DFT results

compound, space group, system, theory, volume [Å³ per atom], measured
Pb2ZrSnO6, Fm-3m, -, DFT (r2SCAN), 14.0, -
Hf4S7Se, R3m, -, DFT (PBEsol), 22.5, -
Ga3AlP2As2, Amm2, -, DFT (PBE), 22.2, -
cubic CoSe2, Pa-3, +2% uniaxial strain along [111], PET-MAD-S 1.6 (machine-learned potential), 16.5, unstrained CoSe2 (Pa-3): volume = 16.76 Å³/atom (diffraction)
wurtzite gallium phosphide, P63mc, +1.6% biaxial strain in the (10-10) plane, GFN1-xTB (tight binding), 23.0, unstrained GaP (F-43m): volume = 20.24 Å³/atom (diffraction)
ScGaO3, C2/m, +1.2% biaxial strain in the (010) plane, DFT (PBE), 12.4, -
MgZnSSe, P3m1, -1.2% biaxial strain in the (0001) plane, MACE-MPA-0 (machine-learned potential), 23.2, -
In3Al2As5, Cm, +0.75% biaxial strain in the (001) plane, SevenNet-0 (machine-learned potential), 27.2, -
Ag4GeCS6, Cm, -, DFT (PBE), 24.3, -
W3MoS2Se6, Pm, -, DFT-LDA, 19.2, -
PbSiC2, P63mc, -, DFT (r2SCAN), 14.3, -
CdMnZnTe3, Imm2, -, PET-OMat-S (machine-learned potential), 32.5, -
In5GaP2Sb4, Cm, +2% biaxial strain in the (001) plane, DFT (PBE), 32.8, -
YSc2AlN4, R3m, -, SevenNet-l3i5 (machine-learned potential), 11.5, -
RbTi2CP, P4mm, -, DFT (PBEsol), 22.6, -
Ta2ReRu, Fm-3m, -, DFT (PBE), 16.2, -